Simulation summary

PET-OMAD-S (machine-learned potential) run on Sn3Pb7 (space group C2/m, monoclinic), (001) plane strained biaxially by +2%, remaining dimensions unchanged finished: lowest zone-center optical phonon frequency (negative if imaginary) = 21.20 cm^-1
HSE03+SOC run on Ni2LuSi2 (space group I4/mmm, tetragonal), under uniaxial strain of -2% in the [100] direction finished: atomic volume = 14.2 Å³ per atom
DFT (LDA) run on Ga4N3As (space group P3m1, trigonal), (10-10) plane strained biaxially by +3%, remaining dimensions unchanged finished: average DOS within approximately ±0.2 eV of the Fermi level = 0.109 states/eV per atom
DFT-PBEsol run on Sc2Se3 (space group Pnma, orthorhombic) finished: calculated band gap = 0.00 eV; vs measured: Sc2Se3 (Fddd): band gap = 2.13 eV
DFT-PBEsol run on CuHf2ZrN (space group P4/mmm, tetragonal) finished: atomic volume = 16.4 Å³ per atom
hybrid DFT (HSE06) run on PtOsCaSi2 (space group I-4m2, tetragonal) finished: average DOS within approximately ±0.2 eV of the Fermi level = 0.234 states/eV per atom, shear modulus (VRH average) = 98.16 GPa, Young's modulus E in the Hill approximation = 241.6 GPa, single-crystal elastic constant C11 = 300.9 GPa, single-crystal elastic constant C12 = 111.3 GPa, single-crystal elastic constant C13 = 77.19 GPa
DFT (r2SCAN) run on CuK2F2Br2 (space group C2/m, monoclinic) finished: largest atomic spin magnetic moment = 0.690 μ_B
DFT-PBEsol run on rock-salt ZrN (space group Fm-3m), -0.8% biaxial strain in the (110) plane finished: room-temperature resistivity = 10.8 μΩ-cm; vs measured: unstrained ZrN (fcc, Fm-3m): resistivity = 21 μΩ cm
rev-vdW-DF2 run on CaLiCl3 (space group R3c, rhombohedral) finished: atomic volume = 23.2 Å³ per atom
hybrid DFT (HSE06) run on In2Au4SbBi (space group Fmmm, orthorhombic) (remark: doubtful: it relaxed to a cell whose proportions differ from the given one's by over 8%) finished: E_form = -0.06 eV per atom
vdW-DF run on CdO (space group Fm-3m) finished: atomic volume = 14.2 Å³ per atom; vs measured: volume = 12.94 Å³/atom (diffraction)
DFT-PBEsol run on AlInNi2Pd2Ti2 (space group P-4m2, tetragonal) finished: atomic volume = 14.3 Å³ per atom
DFT (r2SCAN) run on Zn3HgSSe3 (space group P3m1, trigonal) finished: hole effective mass (harmonic mean over directions) = 0.295 m_0
PET-MAD-S 1.6 (machine-learned potential) run on K2NaLiTeSe (space group I212121) (remark: without LO-TO splitting) finished: highest-frequency Γ mode without LO–TO splitting = 300 cm^-1
PET-MAD-S 1.6 (machine-learned potential) run on Si5Ge3 (space group Cm) finished: atomic volume = 21.1 Å³ per atom
AM05 run on Pd3Mg (space group R-3m) finished: average DOS within approximately ±0.4 eV of the Fermi level = 0.836 states/eV per atom